compound & space group & case & theory & remark & result & experimental value \\
\hline
211 MAX phase Hf₂AlC(101̄0) surface & - & - & r2SCAN & - & vacuum work function 3.89 eV & - \\
CdZnSi2As4 & I-4 & Ga on Si's site & a hydrogen-like model (on r2SCAN's band mass) & a hydrogen-like estimate & acceptor energy level EA measured from the top of the valence band 0.03 eV; trap depth of the deepest defect level, relative to the nearest band edge 0.03 eV & - \\
Al2Te3 & Cc & (10-1) surface & r2SCAN+rVV10 & - & semilocal EA 3.76 eV; ionisation potential from a semi-local functional 5.47 eV & - \\
Sc₂S & P4/nmm, tetragonal & - & r2SCAN & - & magnetic moment per atom 0.12 μ_B/atom & - \\
SnV₂O₇ & Pa3̄, cubic & - & r2SCAN+rVV10 & - & shear modulus of elasticity 29 GPa; modulus of elasticity in tension 75 GPa & - \\
Cs₂Mo₃O₁₀ & C2/c, monoclinic & - & r2SCAN+U & - & heat of formation -2.09 eV atom⁻¹ & formation enthalpy -3077 kJ/mol, or -2.126 eV/atom (monoclinic, powder, 298.15 K, solution calorimetry) \\
Ba₂(CN₂)I₂ & C2/m, monoclinic & - & HSE06 & - & calculated direct gap Eg^dir 4.80 eV; calculated Eg^SOC 4.61 eV; calculated density 4.42 g/cm^3; decomposition energy ΔEd (compound minus competing phases) -1 meV/atom & - \\
Pd₈Se & I4/mmm, tetragonal & - & r2SCAN & with most of the surface rearranged & elongation of the equilibrium morphology 1.01; Wulff-shape surface energy Σγ_hkl A_hkl/ΣA_hkl 1.16 J/m2; formation energy E_f of 5 nm NPs 0.115 eV atom⁻¹; Wulff shape sphericity Ψ 0.96 & - \\
Li3Ca2 & Fdd2 & - & r2SCAN & - & average volume per atom 30.0 Å3/atom & - \\
RbLiCeO3 & Cmcm & - & r2SCAN & - & shear modulus of elasticity 33 GPa; modulus of elasticity in tension 83 GPa & - \\
Hf₃Fe₂Si₃(010) surface & Cmcm, orthorhombic & - & r2SCAN & - & ΔE_H* (r2SCAN) -0.55 eV; ΔE_N* (r2SCAN) -1.66 eV; difference in adsorption energies (H minus N) at the r²SCAN level 1.11 eV & - \\
Th₂MgGa₂ & P4/mbm, tetragonal & - & r2SCAN & - & calculated density 8.29 g/cm^3; decomposition energy ΔEd (compound minus competing phases) -36 meV/atom; cohesive energy 4.38 eV atom⁻¹; density of states at the Fermi energy 0.47 per eV per atom & - \\
Hf4GaP & P4/mcc & - & r2SCAN+rVV10 & - & average volume per atom 18.4 Å3/atom & - \\
AcTe₂S & Cmcm, orthorhombic & - & r2SCAN & - & magnetic moment per atom 0.00 μ_B/atom & - \\
MoCr₇(101̄1) surface & R3̄m, rhombohedral & - & r2SCAN & - & specific surface energy 2.59 J/m2 & - \\
CaMg₃Ag₂ & P6/mmm, hexagonal & - & r2SCAN & - & calculated density 3.98 g/cm^3; decomposition energy ΔEd (compound minus competing phases) 34 meV/atom; cohesive energy 2.34 eV atom⁻¹; density of states at the Fermi energy 0.41 per eV per atom & - \\
VNiB & Pnma, orthorhombic & - & PBEsol & - & incompressibility 283 GPa & - \\
TaRu2 & Pnma & - & r2SCAN & - & heat of formation -0.32 eV atom⁻¹ & - \\
MgTi11B24 & R-3m & (01-11) surface & r2SCAN & - & specific surface energy 3.36 J/m2 & - \\
KLiO & I4/mmm, tetragonal & - & r2SCAN+rVV10 & - & calculated density 1.77 g/cm^3; decomposition energy ΔEd (compound minus competing phases) 114 meV/atom; cohesive energy 3.29 eV atom⁻¹ & - \\
In2BiSe & I41/amd & (103) surface & r2SCAN+rVV10 & - & vacuum work function 4.44 eV & - \\
Sc2Tc3Si4 & P21/c & (010) surface & r2SCAN & - & specific surface energy 2.18 J/m2 & - \\
RhNbO₄ & I4₁md, tetragonal & - & r2SCAN+rVV10 & - & calculated density 6.45 g/cm^3; decomposition energy ΔEd (compound minus competing phases) 13 meV/atom; cohesive energy 6.09 eV atom⁻¹ & - \\
Mn13Ge2 & P-1 & - & r2SCAN+rVV10 & - & magnetovolume expansion 33.49 %; ΣM 6.63 % & - \\
Zr₈In & Cmcm, orthorhombic & - & r2SCAN+rVV10 & - & shear modulus of elasticity 39 GPa; modulus of elasticity in tension 102 GPa & - \\
chalcopyrite BeSiAs₂(102) surface & - & - & r2SCAN & on (102), next to As and Si & dissociative chemisorption energy of H₂ with fragments on neighbouring sites at the r²SCAN level -1.41 eV & - \\
VFe₂B₄ & Immm, orthorhombic & - & r2SCAN & - & magnetic moment per atom 0.00 μ_B/atom & - \\
TeSe₄ & Cc, monoclinic & - & HSE06 & - & calculated energy gap 1.23 eV & Te0.2Se0.8 (alloy, P3121): band gap 1.53 eV (film, transmittance and reflectance) \\
Zr₂IrAl₃ & P6₃/mmc, hexagonal & - & r2SCAN & - & calculated density 7.41 g/cm^3; decomposition energy ΔEd (compound minus competing phases) 11 meV/atom; cohesive energy 5.72 eV atom⁻¹; density of states at the Fermi energy 0.53 per eV per atom & - \\
Co₂Ni₆Cu₃ & R3̄m, rhombohedral & - & r2SCAN & - & incompressibility 206 GPa & - \\
Nd₂Zn₁₅Ge₂ & R3̄m, rhombohedral & - & PBEsol & - & shear modulus of elasticity 47 GPa; modulus of elasticity in tension 121 GPa & - \\
Mg2In2Te5 & P-3m1 & - & r2SCAN+rVV10 & - & magnetic moment per atom 0.00 μ_B/atom & - \\